1. Ba3Li3CdAu4 in Cm: r2SCAN meta-GGA cell volume per atom 26.5 Å3/atom
2. In3Ga4Sb3As4 in R3m, under an applied pressure of 4.5 GPa: SevenNet-0 (machine-learned potential) cell volume per atom 26.6 Å3/atom
3. Ni2Si in Fm-3m: HSE06 hybrid DFT cell volume per atom 12.0 Å3/atom [measured: Ni2Si (P63/mmc): volume = 10.22 Å³/atom (diffraction)]
4. MgHg2S3 in Cc: r2SCAN meta-GGA cell volume per atom 24.9 Å3/atom
5. FrCrTe2 in R-3m: AM05+U cell volume per atom 33.5 Å3/atom
6. CH8AsN3O4 in P21/c, at 2 GPa: rVV10 cell volume per atom 8.6 Å3/atom [measured: CH8AsN3O4 (P21/c) at ambient pressure: volume = 9.58 Å³/atom (295 K, diffraction)]
7. ScU3Cu8Si8 in I4mm: GGA-PBEsol cell volume per atom 15.0 Å3/atom
8. Ba3SrZn3Br14 in P31m: SevenNet-l3i5 (machine-learned potential) cell volume per atom 31.5 Å3/atom
9. Bi6O8Te in R-3: MACE-MPA-0 (machine-learned potential) cell volume per atom 21.3 Å3/atom
10. La6SbBi5 in C2/m, +1.5% uniaxial strain along [100]: MACE-MPA-0 (machine-learned potential) cell volume per atom 37.1 Å3/atom
11. Ti2CuAl in Pmmm, (001)-plane biaxial strain: -1.5%: GGA-PBEsol cell volume per atom 14.5 Å3/atom
12. TaNbInB in P-3m1: MACE-MPA-0 (machine-learned potential) cell volume per atom 16.5 Å3/atom
13. CS14 in R-3m, under an applied pressure of 6 GPa: r2SCAN+D3(BJ) cell volume per atom 20.0 Å3/atom [measured: CS14 (R-3m) at ambient pressure: volume = 25.30 Å³/atom (diffraction)]
14. MgLa3O in Pm-3m: GGA-PBEsol cell volume per atom 25.7 Å3/atom
15. BaPdSn2 in Pnma: GGA-PBEsol cell volume per atom 26.0 Å3/atom
16. Nb2Ti2BiSb in I4mm: GGA-PBEsol cell volume per atom 19.9 Å3/atom